DFT results

With HSE06@PBE, we obtain for ordered Hf<sub>0.5</sub>Zr<sub>0.5</sub>O<sub>2</sub> (010) in P2<sub>1</sub>/m (3.6 Å thick film) a calculated electronic band gap of 5.44 eV. With GFN1-xTB (tight binding), we obtain for a nanosheet of Mo1 S3 Se3 W2 a calculated electronic band gap of 1.68 eV. As measured, bulk LaGaO3 (Pnma) has a band gap of 4.4 eV. Calculations on orthorhombic perovskite LaGaO<sub>3</sub> (001) (8.3 Å thick film) with GGA-PBEsol yield a calculated electronic band gap of 2.67 eV. Calculations on a nanosheet of ordered Cd<sub>0.5</sub>Zn<sub>0.5</sub>Cl<sub>2</sub> in C2/m (1-layer-thick film) with PBEsol+D3(BJ) yield a calculated electronic band gap of 4.41 eV.